| Compound | Symmetry | Case | Theory | Remark | Result | observed |
|---|---|---|---|---|---|---|
| cubic K2SiF6 | Fm-3m | (110) surface, 11.4 Å film | DFT (LDA) | - | electron affinity χ 1.74 eV | - |
| WMo₃Se₂Te₆ | P3m1, trigonal | neutral vacant Mo site (site 1 of 3), 36-atom cell, from the pure elements | DFT-PBE | doubtful: it includes the strain energy of another functional's geometry | energy of formation 3.07 eV | - |
| stannite-type CuZn₂GaS₄ | - | neutral Ga antisite on the Cu site, 32-atom cell, from the pure elements | DFT (LDA) | doubtful: it includes the strain energy of another functional's geometry | energy of formation 1.64 eV | - |
| B1 NaH(110) surface | - | 6.8 Å film | DFT-r2SCAN | - | electron affinity χ 0.95 eV | - |
| ordered Mg₀.₂₅Zn₀.₇₅S(11-20) surface | P3m1, trigonal | 5.7 Å film | DFT-PBEsol | - | electron affinity χ 3.33 eV | - |
| PtSeTe(11-20) surface | P3m1, trigonal | 5.9 Å film | DFT-PBEsol | - | E_surf 0.86 J m-2 | - |
| ordered Mg₀.₂Zn₀.₈O | I-4, tetragonal | - | MACE-MPA-0 (machine-learned potential) | without LO-TO splitting | highest-frequency Γ mode without LO–TO splitting 507 cm^-1 | - |
| Zr2WTiSe8 | C2/m | sheet, 1 layer | rev-vdW-DF2 | - | formation energy per atom -0.92 eV atom⁻¹ | - |
| RuCu2Al6 | P-3m1 | Mn substituting for Cu, 1 in 8 | revTPSS | doubtful: it includes the strain energy of another functional's geometry | ΔE_sub 0.96 eV | - |
| Ge | - | - | DFT-PBEsol | doubtful | vL (polycrystal) 4.956 km s⁻¹; speed of sound (shear waves, polycrystal) 2.970 km s⁻¹; θD from elastic constants 344.9 K | longitudinal speed of sound 5.32 km/s, transverse speed of sound 3.207 km/s (cubic, 0 K), Debye temperature 374 K (compiled low-temperature limit) |
| LiInTe₂ | P3m1, trigonal | - | PET-MAD-S 1.6 (machine-learned potential) | - | volume per atom 32.8 Å^3/atom | - |
| ZnGeAs₂(11-20) surface | R3m, rhombohedral | 8.0 Å film | PBE+D3(BJ) | - | computed Eg 0.23 eV | bulk ZnGeAs2 (chalcopyrite, I-42d): band gap 1.15 eV (300 K) |